Computed values

With r2SCAN+rVV10, we obtain for InCu3 (#139) a mean atomic volume of 13.6 Å³/atom. With r²SCAN, we obtain for TiYLuBaO6 (#7) a mean atomic volume of 13.2 Å³/atom. With r2SCAN+U, we obtain for ZnNi3O2(SeO3)2 (R-3m) a mean atomic volume of 12.0 Å³/atom. When HfGeTe4 (Cmc21) is measured, the volume is 29.03 Å³/atom (290 K, diffraction). With rev-vdW-DF2, we obtain for HfGeTe4 (Cmc21) a mean atomic volume of 29.4 Å³/atom. Calculations on MnSi3P5 (#1) with r²SCAN yield a mean atomic volume of 15.8 Å³/atom. Calculations on Fe3GePo2 (P63/mmc) with r²SCAN yield a mean atomic volume of 21.1 Å³/atom. With HSE06, we obtain for PaLaO4 (#166) a mean atomic volume of 14.0 Å³/atom. With HSE06, we obtain for W2HfO8 (#12) a mean atomic volume of 17.0 Å³/atom. With r²SCAN, we obtain for Al5GaY2 (#139) a mean atomic volume of 19.0 Å³/atom. Calculations on Mo2WO6 (#162) with HSE06 yield a mean atomic volume of 10.8 Å³/atom. With HSE06, we obtain for Ti3Ge2O10 (#35) a mean atomic volume of 9.9 Å³/atom. With r²SCAN, we obtain for Ta2Al2La3Sr2LiO15 (#167) a mean atomic volume of 11.9 Å³/atom.